CdZnP2S6 [No. 5]
functional: HSE06@PBE
calculated minimum direct band gap: 3.487 eV

SnHgSe2, sheet
functional: PBE
electronic DOS in a window of about ±0.2 eV centered on the Fermi energy: 0.387 states/eV per atom

BaSrZr2O6 [Pmm2]
functional: revTPSS
remark: doubtful: it includes the strain energy of another functional's geometry
enthalpy of formation: -3.31 eV/atom

MoNbN2 [P-6m2]
functional: rSCAN
electronic DOS in a window of about ±0.2 eV centered on the Fermi energy: 0.476 states/eV per atom
average vF: 3.842 10⁵ m/s

Ba2LaNbO6 [No. 123]
functional: PBEsol
enthalpy of formation: -2.84 eV/atom

ordered Zr0.25Ti0.75S2 [No. 21], (001)-plane biaxial strain: -1%
functional: MACE-MPA-0 (machine-learned potential)
V/N: 20.9 A^3/atom

GdGaAl2O6 [R3]
functional: PBE
enthalpy of formation: -2.74 eV/atom

10H-ZnS [No. 186], (10-10)-plane biaxial strain: +3%
functional: r2SCAN
calculated minimum direct band gap: 2.234 eV
observed: unstrained ZnS (zincblende, F-43m): band gap 3.54 eV (300 K, direct)

ordered ReS1.5Se0.5 [No. 156]
functional: rVV10
enthalpy of formation: -0.28 eV/atom

NaSrIn3P4 [No. 215], (001)-plane biaxial strain: +2%
functional: PET-OMAD-S+D3(BJ) (machine-learned potential)
energy relative to the unstrained structure: 4.636 meV atom⁻¹
average in-plane stress (tensile positive): 1.364 GPa

AlIn5As6 [No. 8], [010] axis strained uniaxially by -1%
functional: PBEsol
calculated electronic band gap: 0.00 eV

ordered Sn0.5Si0.5O2 [No. 65], (001)-plane biaxial strain: +1%
functional: rigid-ion Morse (force field)
remark: without LO-TO splitting
highest-frequency Γ mode without LO–TO splitting: 917 1/cm

ZrMoNi11 [No. 44]
functional: PBE
magnetic moment per atom: 0.00 μB/atom

2H-InSe [No. 194], at 2 GPa
functional: PBE+D4
calculated minimum direct band gap: 0.468 eV
observed: InSe (P63/mmc) at ambient pressure: band gap 1.34 eV (12 K, photoluminescence)

TiMoS4 [No. 187]
functional: PBE+D3(BJ)
V/N: 17.7 A^3/atom

HfCo2 [Fd-3m]
functional: WC
remark: doubtful: it includes the strain energy of another functional's geometry
enthalpy of formation: -0.41 eV/atom
observed: formation enthalpy -118 kJ/mol (by direct synthesis calorimetry)

CsCl-type LiAg [No. 221]
functional: SevenNet-0 (machine-learned potential)
V/N: 16.1 A^3/atom
observed: volume 15.90 Å³/atom (diffraction)

ScNbCo2Bi2 [No. 160]
functional: LDA
average electron effective mass: 0.93 m_e

RbLiMgF4 [No. 123], at 4 GPa
functional: LDA
average electron effective mass: 0.56 m_e

Nb2CN [No. 6], (100)-plane biaxial strain: -3%
functional: r2SCAN
V/N: 10.7 A^3/atom

ordered MoTe1.5S0.5, 2D form
functional: PBEsol
calculated minimum direct band gap: 1.215 eV

α-Co [No. 194]
functional: PBEsol
magnetic moment per atom: 1.57 μB/atom
observed: saturation moment per atom 1.72 μB (bulk)

Na2KTlF6 [No. 225]
functional: SevenNet-l3i5 (machine-learned potential)
lowest zone-centre optic mode frequency (negative when imaginary): -118.9 1/cm

SiSn [I-4m2]
functional: LDA
electronic DOS in a window of about ±0.2 eV centered on the Fermi energy: 0.388 states/eV per atom
average vF: 12.68 10⁵ m/s